Crystal & Symmetry & System & Method & Remark & Result & measured \\
\hline
Mg6S5Te & P3m1 & - & revPBE & - & me* 0.26 m_e & - \\
Mo3ReS8 & Pmm2, orthorhombic & -1% biaxial strain in the (010) plane & r2SCAN+D3(BJ) & - & D(E) averaged from about 0.4 eV below to about 0.4 eV above EF 0.235 states/eV per atom; strain energy Es 2.783 meV/atom; mean in-plane stress σ∥ (positive = tensile) -2.436 GPa & - \\
Cd3Ga2SnO8 & Cm, monoclinic & +2% biaxial strain in the (100) plane & PBE & - & me* 0.13 m_e & - \\
CsSrF3 & Pm-3m & on the lattice of CsHgF3 & PBE & without LO-TO splitting & top zone-centre optical mode 408 cm⁻¹ & - \\
RbNaH2O2 & Pm & - & SevenNet-0 (machine-learned potential) & - & lowest Γ-point phonon frequency excluding acoustic modes (imaginary reported as negative) 71.16 cm⁻¹ & - \\
TaMoGe2Si2 & Amm2, orthorhombic & - & PBE & - & heat of formation -0.26 eV/atom & - \\
SnGe3Te4 & C2/m & - & PBEsol & - & mean atomic volume 27.1 Å³ per atom & - \\
ZrPdSe4 & P2/m, monoclinic & - & rev-vdW-DF2 & - & smallest first-neighbour distance of selenium 2.557 Å; longest Se bond length in the first coordination shell 2.697 Å & - \\
Hf2P3I3 & Pm, monoclinic & - & PBE+D3(BJ) & - & smallest first-neighbour distance of phosphorus 2.201 Å; longest P bond length in the first coordination shell 2.214 Å & - \\
cubic GaAs & - & -1% biaxial strain in the (110) plane & MACE-MPA-0 (machine-learned potential) & - & mean atomic volume 23.3 Å³ per atom & unstrained GaAs (F-43m): volume 22.59 Å³/atom (diffraction) \\
Li2NiW2O8 & P-1, triclinic & -0.5% biaxial strain in the (010) plane & PBE & - & net magnetic moment μ 0.15 μB/atom & - \\
Pb5STe4 & I4/mmm, tetragonal & -1% biaxial strain in the (001) plane & r2SCAN & - & directionally averaged hole effective mass (harmonic mean) 0.113 m_e & - \\
GeS & - & two-dimensional (2D) nanosheet, -0.8% uniaxial strain in its plane, at right angles to a shortest lattice vector & LDA & - & me* 0.17 m_e & - \\
Ba2CdOsO6 & Fm-3m, cubic & - & rev-vdW-DF2 & - & net magnetic moment μ 0.20 μB/atom & - \\
NaMgSb & P4/nmm, tetragonal & - & SevenNet-l3i5 (machine-learned potential) & - & mean atomic volume 27.8 Å³ per atom & volume 27.57 Å³/atom (diffraction) \\
GeC & - & sheet & revPBE+D3(BJ) & - & E_vac − E_CBM 2.56 eV & - \\